Computed values

We ran DFT-PBE on the (110) surface of B2 AlIr [Pm-3m] (film thickness 8.4 Å) and found that its calculated E_gap is 0.00 eV.

We ran rVV10 on a 2D sheet of SeTeW [P63mc] (2-layer) and found that its calculated E_gap is 0.74 eV.

When Na4SeSO8 [F222] is calculated with DFT (LDA), the calculated E_gap is 3.64 eV.

When the (010) surface of AgAlSSe [Cc] (film thickness 4.2 Å) is calculated with HSE03, the calculated E_gap is 3.48 eV.

When the (11-20) surface of ordered Ga0.8Al0.2As [Cm] (film thickness 6.0 Å) is calculated with HSE06@PBE, the calculated E_gap is 0.88 eV. When Ga0.8Al0.2As (alloy, F-43m) is measured, the band gap is 1.7 eV (film, host layers of quantum well solar cell).

When the (11-20) surface of ordered In0.2Ga0.4Al0.4As [R3m] (film thickness 6.2 Å) is calculated with DFT-PBEsol, the calculated E_gap is 0.35 eV.

We ran DFT-PBEsol on the (001) surface of Al4MoTi [C2/m] (film thickness 18.1 Å) and found that its calculated E_gap is 0.00 eV.

We ran PBE+SOC on the (001) surface of rock-salt SrO [Fm-3m] (13.0 Å film) (remark: doubtful: the pseudopotential, basis or grid may have caused an error) and found that its calculated E_gap is 2.65 eV. When bulk SrO (Fm-3m) is measured, the band gap is 5.8 eV.

We ran DFT-PBEsol on the (11-20) surface of Ge4NiRu [R-3m] (film thickness 8.1 Å) and found that its calculated E_gap is 0.00 eV.

When polar orthorhombic zirconium dioxide is calculated with DFT-PBEsol, the calculated E_gap is 3.86 eV. When ZrO2 (phase not stated) is measured, the band gap is 5.8 eV (indirect).

When the (010) surface of orthorhombic AIS (film thickness 12.3 Å) is calculated with DFT-r2SCAN, the calculated E_gap is 1.45 eV. In the lab, bulk AgInS2 (Pna21) shows a band gap of 1.98 eV (300 K, polarized electroreflectance).

When the (110) surface of chromium tetraboride [Immm] (film thickness 4.8 Å) is calculated with r²SCAN+rVV10 (remark: doubtful), the calculated E_gap is 0.00 eV.